First-principles data

At the r²SCAN level, the (110) surface plane of Mg$_2$Sc$_3$Cu [P4/mmm, tetragonal] (4.6 Å film) shows a computed band gap of 0.0 eV.
At the HSE06 level, a (110) slab of Ta$_3$In (about 7 Å thick, with Cd for the outermost In) shows a computed band gap of 0.0 eV.
According to optB88-vdW, NbMo$_2$ [Fd$\bar{3}$m, cubic] has a computed band gap of 0.0 eV.
According to HSE12, the (010) surface plane of CaNbBi$_2$O$_8$ [Cmmm, orthorhombic] (7.1 Å film) has a computed band gap of 0.0 eV.
According to HISS, the (100) surface plane of KAg$_2$PSe$_4$ [I$\bar{4}$2m, tetragonal] (3.4 Å film) has a computed band gap of 3.2 eV.
According to B3PW91, NaLiMg4In2Se8 [Pm] has a computed band gap of 2.4 eV.
According to r2SCAN+SOC, the (010) surface plane of Sc$_6$SeS$_5$ [C2/m, monoclinic] (11.0 Å film) has a computed band gap of 0.0 eV.
According to HISS, the (101) surface of KGaPo2 [I4/mcm] (8.2 Å film) has a computed band gap of 1.9 eV.
According to HISS, the (100) surface plane of Cd$_3$Zn$_2$S$_3$Se$_2$ [Imm2, orthorhombic] (4.0 Å film) has a computed band gap of 3.3 eV.
According to r²SCAN, the (110) surface plane of RbKMnF$_6$ [F$\bar{4}$3m, cubic] (5.9 Å film) has a computed band gap of 3.8 eV.
According to PBEsol+D3(BJ), AgSbO2 [P21/m] has a computed band gap of 1.2 eV.
At the optB88-vdW level, the (110) surface plane of D03 Ta$_3$W (6.9 Å film) shows a computed band gap of 0.0 eV.
At the r²SCAN level, Cu2SnSiF12 [P-1] (remark: doubtful: the cells may differ in a second way, such as a distortion that only some of them made, so their differences needn't come from the stated change) shows a computed band gap of 0.8 eV.
According to LDA, the (100) surface of In3SbTe2 [Immm] (8.6 Å film) has a computed band gap of 0.0 eV.
According to HISS, the (100) surface of NbCrTe5 [P21/m] (8.8 Å film) has a computed band gap of 0.0 eV.
At the HSE12s level, the (110) surface plane of Rb$_2$MgCdF$_6$ [Fm$\bar{3}$m, cubic] (6.0 Å film) shows a computed band gap of 5.8 eV.
According to r²SCAN, SrY$_2$O$_4$ [Cmcm, orthorhombic] has a computed band gap of 3.7 eV. As measured, SrY2O4 (Pnma) has a band gap of 6.1 eV (vacuum-ultraviolet reflectance).
At the HSE03 level, the (110) surface of TiTaNbRu3 [P4mm] (4.3 Å film) shows a computed band gap of 0.0 eV.
At the r²SCAN level, the (100) surface plane of TaNb$_6$Mo$_2$ [C2/m, monoclinic] (4.9 Å film) shows a computed band gap of 0.0 eV.
According to BEEF-vdW, Hf$_2$Zr$_4$CoIn$_2$ [Amm2, orthorhombic] has a computed band gap of 0.0 eV.
At the HISS level, the (110) surface of MgHN [Ama2] (7.0 Å film) shows a computed band gap of 3.9 eV.
At the r²SCAN level, the (110) surface plane of HfVAu$_4$ [P4/mmm, tetragonal] (4.9 Å film) shows a computed band gap of 0.0 eV.
According to HSE06, Mg2SiO4 [P-3m1] has a computed band gap of 6.7 eV. As measured, Mg2SiO4 (forsterite, olivine, Pnma) has a band gap of 8.8 eV (approximate).
According to HISS, the (100) surface plane of BaMg$_2$AgZn [I4mm, tetragonal] (6.8 Å film) has a computed band gap of 0.0 eV.